1. delta-WN in P-6m2, +4.5% uniaxial strain along [0001], other dimensions held: HSE06 hybrid DFT electronic density of states near the Fermi level (within about 0.2 eV) 0.474 states/eV per atom, mean magnitude of the group velocity on the Fermi surface 7.858 10⁵ m/s, total energy per atom referenced to zero strain 42.90 meV atom⁻¹, uniaxial stress σ (positive in tension) 30.55 GPa
2. LuAsO4 in P4/nbm: DFT (PBEsol) average volume per atom 11 Å3/atom; vs experimental value: LuAsO4 (I41/amd): volume = 12.53 Å³/atom (diffraction)
3. monoclinic Pd<sub>2</sub>SiS<sub>6</sub> in C2/m: rev-vdW-DF2 average volume per atom 19 Å3/atom
4. tetragonal HfNbCoSi<sub>2</sub> in I-4m2: r2SCAN meta-GGA formation energy -0.1 eV/atom
5. Ti2FeIr2PdZnGa in I2_12_12_1, -1.2% [100] uniaxial strain: DFT (PBEsol) electronic density of states near the Fermi level (within about 0.4 eV) 0.364 states/eV per atom, spin polarization around the Fermi energy 4.07 %, maximum local spin moment 0.499 μB, total energy per atom referenced to zero strain 1.338 meV atom⁻¹, uniaxial stress σ (positive in tension) -2.700 GPa
6. hexagonal Hf<sub>2</sub>RuAl<sub>3</sub> in P6<sub>3</sub>/mmc: MACE-MPA-0 (machine-learned potential) G<sub>H</sub> 68.97 GPa, polycrystalline Young's modulus (Hill) 178.6 GPa, second-order elastic constant C<sub>11</sub> 214.1 GPa, second-order elastic constant C<sub>12</sub> 107.1 GPa, second-order elastic constant C<sub>13</sub> 104.1 GPa, second-order elastic constant C<sub>33</sub> 250.2 GPa
7. orthorhombic Sc<sub>2</sub>Se<sub>2</sub>Te in Immm, -0.5% biaxial strain in the (001) plane: DFT-LDA total energy per atom referenced to zero strain 0.571 meV atom⁻¹, direction-averaged in-plane stress σ<sub>ip</sub> (positive for tension) -0.680 GPa
8. trigonal Nb<sub>2</sub>VS<sub>2</sub>Se<sub>4</sub> in P3m1: DFT-LDA (remark: doubtful: it includes the strain energy of another functional's geometry) formation energy -0.9 eV/atom
9. V3Te2Se4 in Cm, -2% uniaxial strain along [010]: TASK electronic density of states near the Fermi level (within about 0.2 eV) 0.466 states/eV per atom
10. CsVCl3 in P63/mmc, +1.5% biaxial strain in the (0001) plane, other dimensions held: r2SCAN meta-GGA (remark: doubtful: the run may have ended in a false, metastable or unconverged electronic or spin state) maximum local spin moment 2.004 μB, total energy per atom referenced to zero strain 1.056 meV atom⁻¹, direction-averaged in-plane stress σ<sub>ip</sub> (positive for tension) 0.574 GPa; vs experimental value: unstrained CsVCl3 (P63/mmc): ordered moment = 1.97 μB (for V, extrapolated to 0 K, by neutron scattering)
11. monoclinic InGaB<sub>4</sub>As<sub>6</sub> in Cm: TASK computed minimum direct energy gap 1.175 eV
12. tetragonal Ba<sub>5</sub>Mn<sub>5</sub>O<sub>13</sub> in P4/m: r2SCAN+rVV10 electronic density of states near the Fermi level (within about 0.4 eV) 0.103 states/eV per atom, spin polarization around the Fermi energy 99.21 %, maximum local spin moment 3.349 μB
13. rhombohedral LiLaTi<sub>2</sub>O<sub>6</sub> in R3: DFT (PBEsol) conduction-band effective mass 1.20 m_0
14. tetragonal BaPbCoGe<sub>2</sub> in I4mm, on the lattice of BaPbRhGe2: PBEsol+DMFT largest screened d-shell local moment in the paramagnetic phase 0.421 μB, maximum short-time (τ = 0) d-shell moment 1.449 μB, ratio of the quasiparticle effective mass to the band mass 1.502
15. tetragonal Ga<sub>3</sub>Sc<sub>2</sub>In<sub>2</sub>N<sub>7</sub> in I4/mmm: DFT (PBEsol) hole conductivity effective mass (directional harmonic mean) 0.460 m_0
16. Cs2NaCoC6N6 in Fm-3m, +2.4% biaxial strain in the (001) plane: DFT (PBEsol) (remark: doubtful) hole conductivity effective mass (directional harmonic mean) 4.654 m_0